First-principles data

According to r2SCAN, Al2HfPd9 in P4/mmm (remark: metallic, and in good metals electrons carry most of the heat) has a Pugh ratio (K/G) of 2.82, a speed of sound (longitudinal) of 4.96 km s⁻¹, a v_t of 2.43 km s⁻¹, a mean sound velocity v_m of 2.73 km s⁻¹, a characteristic Debye temperature Θ of 330 K and a minimum lattice thermal conductivity of 0.90 W/(m·K).

According to r2SCAN, CsMo2O8Y in P2/c has a Pugh ratio (K/G) of 2.49, a speed of sound (longitudinal) of 3.58 km s⁻¹, a v_t of 1.83 km s⁻¹, a mean sound velocity v_m of 2.05 km s⁻¹, a characteristic Debye temperature Θ of 242 K and a minimum lattice thermal conductivity of 0.63 W/(m·K).

According to r2SCAN, Al2CSc6 in Fm-3m (remark: metallic, and in good metals electrons carry most of the heat) has a Pugh ratio (K/G) of 1.36, a speed of sound (longitudinal) of 7.06 km s⁻¹, a v_t of 4.30 km s⁻¹, a mean sound velocity v_m of 4.75 km s⁻¹, a characteristic Debye temperature Θ of 522 K and a minimum lattice thermal conductivity of 1.2 W/(m·K).

According to r2SCAN+rVV10, PtC6N4H12Cl2 in P-1 has a Pugh ratio (K/G) of 2.05, a speed of sound (longitudinal) of 2.91 km s⁻¹, a v_t of 1.58 km s⁻¹, a mean sound velocity v_m of 1.77 km s⁻¹, a characteristic Debye temperature Θ of 239 K and a minimum lattice thermal conductivity of 0.70 W/(m·K).

According to r2SCAN, manganese selenide in P63mc has a Pugh ratio (K/G) of 3.62, a speed of sound (longitudinal) of 4.01 km s⁻¹, a v_t of 1.80 km s⁻¹, a mean sound velocity v_m of 2.03 km s⁻¹, a characteristic Debye temperature Θ of 207 K and a minimum lattice thermal conductivity of 0.50 W/(m·K). Experiment gives MnSe (cubic, Fm-3m) a Debye temperature of 360 K.

According to r2SCAN+U, CrMgO8P2Sr in P-1 has a Pugh ratio (K/G) of 1.86, a speed of sound (longitudinal) of 6.36 km s⁻¹, a v_t of 3.56 km s⁻¹, a mean sound velocity v_m of 3.96 km s⁻¹, a characteristic Debye temperature Θ of 517 K and a minimum lattice thermal conductivity of 1.4 W/(m·K).

At the r2SCAN level, ScFe4Ga8 in I4/mmm (remark: metallic, and in good metals electrons carry most of the heat) shows a Pugh ratio (K/G) of 1.78, a speed of sound (longitudinal) of 5.04 km s⁻¹, a v_t of 2.85 km s⁻¹, a mean sound velocity v_m of 3.17 km s⁻¹, a characteristic Debye temperature Θ of 388 K and a minimum lattice thermal conductivity of 1.0 W/(m·K).

At the r2SCAN level, CaIn3Sc5 in P63/mcm (remark: metallic, and in good metals electrons carry most of the heat) shows a Pugh ratio (K/G) of 1.49, a speed of sound (longitudinal) of 5.03 km s⁻¹, a v_t of 3.00 km s⁻¹, a mean sound velocity v_m of 3.32 km s⁻¹, a characteristic Debye temperature Θ of 342 K and a minimum lattice thermal conductivity of 0.74 W/(m·K).

According to r2SCAN+U, NiCoFeO4 in Imma has a Pugh ratio (K/G) of 2.51, a speed of sound (longitudinal) of 7.32 km s⁻¹, a v_t of 3.74 km s⁻¹, a mean sound velocity v_m of 4.19 km s⁻¹, a characteristic Debye temperature Θ of 582 K and a minimum lattice thermal conductivity of 1.8 W/(m·K).

At the r2SCAN+rVV10 level, ErKTe2 in R-3m shows a Pugh ratio (K/G) of 1.56, a speed of sound (longitudinal) of 3.32 km s⁻¹, a v_t of 1.95 km s⁻¹, a mean sound velocity v_m of 2.16 km s⁻¹, a characteristic Debye temperature Θ of 198 K and a minimum lattice thermal conductivity of 0.38 W/(m·K).

At the r2SCAN level, MgIn2F4 in C2/c shows a Pugh ratio (K/G) of 2.16, a speed of sound (longitudinal) of 2.84 km s⁻¹, a v_t of 1.52 km s⁻¹, a mean sound velocity v_m of 1.70 km s⁻¹, a characteristic Debye temperature Θ of 198 K and a minimum lattice thermal conductivity of 0.50 W/(m·K).

According to r2SCAN, In3PdY4 in P4/mmm (remark: metallic, and in good metals electrons carry most of the heat) has a Pugh ratio (K/G) of 2.41, a speed of sound (longitudinal) of 4.00 km s⁻¹, a v_t of 2.07 km s⁻¹, a mean sound velocity v_m of 2.31 km s⁻¹, a characteristic Debye temperature Θ of 235 K and a minimum lattice thermal conductivity of 0.53 W/(m·K).

According to r2SCAN, Ag3Hf in P4/nmm (remark: metallic, and in good metals electrons carry most of the heat) has a Pugh ratio (K/G) of 3.19, a speed of sound (longitudinal) of 3.61 km s⁻¹, a v_t of 1.69 km s⁻¹, a mean sound velocity v_m of 1.91 km s⁻¹, a characteristic Debye temperature Θ of 214 K and a minimum lattice thermal conductivity of 0.56 W/(m·K).

According to r2SCAN, GaMg2Pt3 in R-3m (remark: metallic, and in good metals electrons carry most of the heat) has a Pugh ratio (K/G) of 2.26, a speed of sound (longitudinal) of 4.57 km s⁻¹, a v_t of 2.41 km s⁻¹, a mean sound velocity v_m of 2.70 km s⁻¹, a characteristic Debye temperature Θ of 315 K and a minimum lattice thermal conductivity of 0.80 W/(m·K).

At the r2SCAN level, Ag8AlSn2 in P-1 (remark: metallic, and in good metals electrons carry most of the heat) shows a Pugh ratio (K/G) of 4.26, a speed of sound (longitudinal) of 3.56 km s⁻¹, a v_t of 1.51 km s⁻¹, a mean sound velocity v_m of 1.70 km s⁻¹, a characteristic Debye temperature Θ of 193 K and a minimum lattice thermal conductivity of 0.53 W/(m·K).

According to r2SCAN, Ba4Ca3 in I4/mmm (remark: metallic, and in good metals electrons carry most of the heat) has a Pugh ratio (K/G) of 1.55, a speed of sound (longitudinal) of 2.78 km s⁻¹, a v_t of 1.63 km s⁻¹, a mean sound velocity v_m of 1.81 km s⁻¹, a characteristic Debye temperature Θ of 140 K and a minimum lattice thermal conductivity of 0.23 W/(m·K).

At the r2SCAN+U level, BaF6Ni2 in P-31m shows a Pugh ratio (K/G) of 3.02, a speed of sound (longitudinal) of 4.82 km s⁻¹, a v_t of 2.31 km s⁻¹, a mean sound velocity v_m of 2.59 km s⁻¹, a characteristic Debye temperature Θ of 312 K and a minimum lattice thermal conductivity of 0.86 W/(m·K).

At the r2SCAN+rVV10 level, Ba2ZnSbN in P21/m shows a Pugh ratio (K/G) of 1.79, a speed of sound (longitudinal) of 3.75 km s⁻¹, a v_t of 2.13 km s⁻¹, a mean sound velocity v_m of 2.36 km s⁻¹, a characteristic Debye temperature Θ of 231 K and a minimum lattice thermal conductivity of 0.48 W/(m·K).

At the r2SCAN level, stannite copper zinc germanium selenide in I-42m shows a Pugh ratio (K/G) of 2.26, a speed of sound (longitudinal) of 4.42 km s⁻¹, a v_t of 2.33 km s⁻¹, a mean sound velocity v_m of 2.61 km s⁻¹, a characteristic Debye temperature Θ of 278 K and a minimum lattice thermal conductivity of 0.65 W/(m·K). Measurements on it find a Debye temperature of 260 K (polycrystal, from elastic constants, from ultrasonic pulse-echo speeds of sound).

According to r2SCAN, Ba3LaMg4 in P4/mmm (remark: metallic, and in good metals electrons carry most of the heat) has a Pugh ratio (K/G) of 1.51, a speed of sound (longitudinal) of 3.26 km s⁻¹, a v_t of 1.94 km s⁻¹, a mean sound velocity v_m of 2.14 km s⁻¹, a characteristic Debye temperature Θ of 188 K and a minimum lattice thermal conductivity of 0.34 W/(m·K).

According to r2SCAN, Ir6ScTi5 in Immm (remark: metallic, and in good metals electrons carry most of the heat) has a Pugh ratio (K/G) of 2.61, a speed of sound (longitudinal) of 5.14 km s⁻¹, a v_t of 2.59 km s⁻¹, a mean sound velocity v_m of 2.90 km s⁻¹, a characteristic Debye temperature Θ of 349 K and a minimum lattice thermal conductivity of 0.94 W/(m·K).

According to r2SCAN, YNiGaAl3 in Cmcm (remark: metallic, and in good metals electrons carry most of the heat) has a Pugh ratio (K/G) of 1.55, a speed of sound (longitudinal) of 6.14 km s⁻¹, a v_t of 3.62 km s⁻¹, a mean sound velocity v_m of 4.01 km s⁻¹, a characteristic Debye temperature Θ of 464 K and a minimum lattice thermal conductivity of 1.1 W/(m·K).

At the r2SCAN level, HfMoTi2 in Immm (remark: metallic, and in good metals electrons carry most of the heat) shows a Pugh ratio (K/G) of 2.22, a speed of sound (longitudinal) of 4.96 km s⁻¹, a v_t of 2.63 km s⁻¹, a mean sound velocity v_m of 2.94 km s⁻¹, a characteristic Debye temperature Θ of 334 K and a minimum lattice thermal conductivity of 0.83 W/(m·K).

According to r2SCAN, MnNiTa in Imma (remark: metallic, and in good metals electrons carry most of the heat) has a Pugh ratio (K/G) of 1.59, a speed of sound (longitudinal) of 5.29 km s⁻¹, a v_t of 3.09 km s⁻¹, a mean sound velocity v_m of 3.43 km s⁻¹, a characteristic Debye temperature Θ of 430 K and a minimum lattice thermal conductivity of 1.1 W/(m·K).

According to r2SCAN, CoIn6Sn2 in P-62m (remark: metallic, and in good metals electrons carry most of the heat) has a Pugh ratio (K/G) of 4.24, a speed of sound (longitudinal) of 2.95 km s⁻¹, a v_t of 1.25 km s⁻¹, a mean sound velocity v_m of 1.42 km s⁻¹, a characteristic Debye temperature Θ of 146 K and a minimum lattice thermal conductivity of 0.37 W/(m·K).

At the r2SCAN level, La2Ni4P3Zn in P-4m2 (remark: metallic, and in good metals electrons carry most of the heat) shows a Pugh ratio (K/G) of 2.12, a speed of sound (longitudinal) of 5.54 km s⁻¹, a v_t of 2.98 km s⁻¹, a mean sound velocity v_m of 3.33 km s⁻¹, a characteristic Debye temperature Θ of 397 K and a minimum lattice thermal conductivity of 1.0 W/(m·K).

At the r2SCAN level, Ca2InSi in P21/m (remark: metallic, and in good metals electrons carry most of the heat) shows a Pugh ratio (K/G) of 1.45, a speed of sound (longitudinal) of 5.02 km s⁻¹, a v_t of 3.01 km s⁻¹, a mean sound velocity v_m of 3.33 km s⁻¹, a characteristic Debye temperature Θ of 328 K and a minimum lattice thermal conductivity of 0.67 W/(m·K).

At the r2SCAN level, AlBa2Ni2 in C2/c (remark: metallic, and in good metals electrons carry most of the heat) shows a Pugh ratio (K/G) of 2.50, a speed of sound (longitudinal) of 2.87 km s⁻¹, a v_t of 1.46 km s⁻¹, a mean sound velocity v_m of 1.64 km s⁻¹, a characteristic Debye temperature Θ of 165 K and a minimum lattice thermal conductivity of 0.37 W/(m·K).

According to r2SCAN, Al9BaNi in P63/mmc (remark: metallic, and in good metals electrons carry most of the heat) has a Pugh ratio (K/G) of 1.61, a speed of sound (longitudinal) of 6.15 km s⁻¹, a v_t of 3.58 km s⁻¹, a mean sound velocity v_m of 3.98 km s⁻¹, a characteristic Debye temperature Θ of 448 K and a minimum lattice thermal conductivity of 1.1 W/(m·K).

According to r2SCAN, IrY5 in C2/m (remark: metallic, and in good metals electrons carry most of the heat) has a Pugh ratio (K/G) of 1.63, a speed of sound (longitudinal) of 3.82 km s⁻¹, a v_t of 2.22 km s⁻¹, a mean sound velocity v_m of 2.46 km s⁻¹, a characteristic Debye temperature Θ of 238 K and a minimum lattice thermal conductivity of 0.49 W/(m·K).

At the r2SCAN level, sodium bifluoride in I4/mcm shows a Pugh ratio (K/G) of 1.77, a speed of sound (longitudinal) of 5.41 km s⁻¹, a v_t of 3.07 km s⁻¹, a mean sound velocity v_m of 3.41 km s⁻¹, a characteristic Debye temperature Θ of 479 K and a minimum lattice thermal conductivity of 1.4 W/(m·K).

According to r2SCAN, Au2HfPd in Pmmn (remark: metallic, and in good metals electrons carry most of the heat) has a Pugh ratio (K/G) of 3.25, a speed of sound (longitudinal) of 3.88 km s⁻¹, a v_t of 1.81 km s⁻¹, a mean sound velocity v_m of 2.04 km s⁻¹, a characteristic Debye temperature Θ of 235 K and a minimum lattice thermal conductivity of 0.63 W/(m·K).